DFT results

orthorhombic InB$_2$AlP$_4$ [Amm2] by PET-MAD-S 1.6 (machine-learned potential) → volume per atom 16.8 Å³ per atom
silver (Ag) by SCC-DFTB (tight binding) → volume per atom 19.3 Å³ per atom [experimental value: volume = 17.05 Å³/atom (293 K, diffraction)]
monoclinic Ge$_8$SSe$_5$Te$_2$ [Pm] by optB88-vdW → volume per atom 26.2 Å³ per atom
monoclinic K$_4$NaCl$_5$ [C2/m] by DFT-PBE → volume per atom 30.2 Å³ per atom